Crystal	Symmetry	Case	Method	V/N [A^3/atom]	measured
GeSiO4	P21/c	-	SevenNet-l3i5 (machine-learned potential)	8.8	-
O1 S1 Zr1	P2$_{1}$3	-	PET-MAD-S 1.6 (machine-learned potential)	15.6	volume 15.40 Å³/atom (diffraction)
Cd2 F6 Zn1	Immm	at 12 GPa	rev-vdW-DF2	11.4	-
ordered Cd$_{0.2}$Hg$_{0.8}$S	I-4m2	-	SevenNet-0+D3(BJ) (machine-learned potential)	25.9	-
Al1 Ga2 N3	Cc	-0.5% uniaxial strain along [100]	DFT (PBEsol)	11.0	-
MnS	R-3m	+1.6% uniaxial strain along [0001]	PBE+rVV10L+U	18.0	unstrained MnS (F-43m): volume 21.95 Å³/atom (diffraction)
ordered InP$_{0.2}$As$_{0.6}$Sb$_{0.2}$	R3m	-	SevenNet-l3i5 (machine-learned potential)	30.4	-
CaAgP	P-62m	+1.5% uniaxial strain along [0001]	PET-OMat-S (machine-learned potential)	20.4	unstrained CaAgP (P-62m): volume 19.93 Å³/atom (diffraction)
ordered Al$_{0.125}$Sc$_{0.75}$In$_{0.125}$N	C2/m	-	DFT-LDA	10.8	-
Ag2 Mn1 S4 Sn1	I-42m	-1% biaxial strain in the (001) plane	MACE-MPA-0 (machine-learned potential)	23.8	-
A15 Mo$_{3}$Si	-	-	DFT-LDA	14.1	volume 14.61 Å³/atom (diffraction)
ZrN	P63/mmc	-	PET-MAD-S 1.6 (machine-learned potential)	12.0	ZrN (Fm-3m): volume 11.99 Å³/atom (diffraction)
Ba1 O3 Zr1	P6$_{3}$/mmc	-	SevenNet-l3i5 (machine-learned potential)	16.0	Ba1 O3 Zr1 (Pm-3m): volume 14.73 Å³/atom (diffraction)
ordered Ti$_{0.5}$Zr$_{0.5}$S$_{2}$	P-3m1	-1.2% biaxial strain in the (0001) plane	PBE+D3(BJ)	19.4	-
ordered Ge$_{0.75}$Si$_{0.25}$O$_{2}$	C2	-1.6% biaxial strain in the (010) plane	DFT (PBE)	15.2	-
Bi1 Sb1 Te2	P3m1	+2.4% uniaxial strain along [1-100]	PBE+D3(BJ)	33.2	-